Task: estimate the SG4 result for AlB₄P₃As₂ (space group R3m) (at 1.5 GPa).
Answer: lowest zone-center optical phonon frequency (negative if imaginary) 77.48 cm^-1

Q: What does r2SCAN give for GaAlN2 (space group R-3m) (+0.75% uniaxial strain along [0001])?
A: The avg. transverse strain εT is -0.080 %.

Q: What does r2SCAN give for BaSrAg₂PAs (space group Imm2)?
A: The ΔEf is -0.90 eV atom⁻¹.

When Al0.75Ga0.25N (alloy, wurtzite, P63mc) is measured, the band gap is 5.25 eV (film, 300 K, deep-UV photoluminescence).
Q: What does HSE06 give for GaAl₃N₄ (space group C2/m) (-0.5% (001) biaxial strain)?
A: The calculated VBM–CBM gap is 4.66 eV.

Q: What does PBEsol give for LiYS₂ (space group P3m1)?
A: The calculated VBM–CBM gap is 2.41 eV.

Task: estimate the HISS+SOC result for Cd3Hg2S4Te (space group Imm2) (+1.5% biaxial strain in the (100) plane).
Answer: calculated VBM–CBM gap 0.79 eV

Task: estimate the HSE06 result for PbZn₄Te₂Se₃ (space group Cm).
Answer: calculated minimum vertical band gap 2.331 eV and harmonic mean of the directional hole effective masses 0.809 m0

Q: What does SG4 give for Pt (space group Cmcm)?
A: The D(E) averaged from about 0.2 eV below to about 0.2 eV above EF is 1.791 states/eV per atom and the Fermi velocity averaged over the Fermi surface is 3.912 10⁵ m/s.

Task: estimate the r2SCAN+SOC result for AgHfPd (space group P4/nmm) (remark: doubtful: the average over energy may be far from the value at the Fermi level itself, and can even change the other way).
Answer: D(E) averaged from about 0.2 eV below to about 0.2 eV above EF 0.576 states/eV per atom

Task: estimate the r2SCAN+SOC result for LiTe₂S (space group Cm).
Answer: D(E) averaged from about 0.2 eV below to about 0.2 eV above EF 0.342 states/eV per atom and Fermi velocity averaged over the Fermi surface 3.723 10⁵ m/s

Q: What does LDA give for In₂GaN₂As (space group P3m1)?
A: The volume is 17.3 Å3/atom.

Experimentally, unstrained HgTe (sphalerite, F-43m) has a thermal conductivity of 2 W/(m K) (300 K).
Q: What does PBEsol give for HgTe (space group F4̄3m) (+1% (110) biaxial strain) (remark: doubtful)?
A: The average lattice thermal conductivity at 300 K is 2.326 W/m·K and the orientation-averaged phonon thermal conductivity at 300 K for isotopically pure material is 2.336 W/m·K.

Q: What does GFN1-xTB (tight binding) give for Ga₅P₂As₂Sb (space group I4̄m2)?
A: The C44 is 35.69 GPa, the Hill-averaged Poisson ratio is 0.292, the empirically estimated Vickers hardness is 4.488 GPa, the longitudinal sound velocity vl (polycrystalline) is 4.653 km s⁻¹, the isotropic aggregate VS is 2.523 km s⁻¹ and the Debye temperature ΘD from the average sound velocity is 289.5 K.

When FeO (Fm-3m) is measured, the ordered moment is 4.03 μB (for Fe, for the composition Fe₀.₉₉O, at 8 K, by neutron diffraction, on a powder).
Task: estimate the LDA result for FeO (space group Cmcm).
Answer: D(E) averaged from about 0.4 eV below to about 0.4 eV above EF 0.718 states/eV per atom and maximum site-projected spin moment 3.471 Bohr magnetons

Task: estimate the r2SCAN result for LiHg₂AlSe₄ (space group I4̄).
Answer: a-axis lattice constant 5.906 angstrom, c 11.91 angstrom, ρ 6.003 g cm⁻³ and mean nearest-neighbour distance 2.485 angstrom

Q: What does HSE06 give for ZnHgTi2O6 (space group R3)?
A: The calculated VBM–CBM gap is 3.97 eV.

Q: What does r2SCAN give for GaAl3SbAs3 (space group Pmm2) (remark: doubtful)?
A: The ⟨ε∞⟩ is 9.580 and the n∞ (orientational average) is 3.095.

Task: estimate the G0W0+BSE result for Ga2Hf2O7 (space group C2/m).
Answer: real part of the complex refractive index at 589 nm with excitonic effects 2.135

Q: What does r2SCAN give for YMgLa₂ (space group Fm3̄m)?
A: The D(E) averaged from about 0.2 eV below to about 0.2 eV above EF is 1.160 states/eV per atom, the Fermi velocity averaged over the Fermi surface is 3.248 10⁵ m/s, the direction-averaged Drude plasma frequency is 3.349 eV and the direction-averaged ρλ is 16.95 10⁻¹⁶ Ω m².

Q: What does optB86b-vdW give for CrRh₂Sn (space group I4/mmm)?
A: The volume is 15.0 Å3/atom.

Task: estimate the PBEsol+SOC result for HfTaNb (space group P3m1) (remark: doubtful: it includes the strain energy of another functional's geometry).
Answer: ΔEf 0.04 eV atom⁻¹

Task: estimate the vdW-DF2 result for BeZnTe₂ (space group Pmn2₁) (+2.4% strain applied along the [001] axis).
Answer: strain energy 2.418 meV per atom and uniaxial stress (tension positive) 1.192 GPa

Q: What does GLLB-SC give for PbMg₄Se₅ (space group Imm2)?
A: The average electron effective mass is 0.76 m0.

Task: estimate the MACE-MPA-0+D3(BJ) (machine-learned potential) result for InAlGa₂S₆ (space group Cm).
Answer: bulk modulus 72 GPa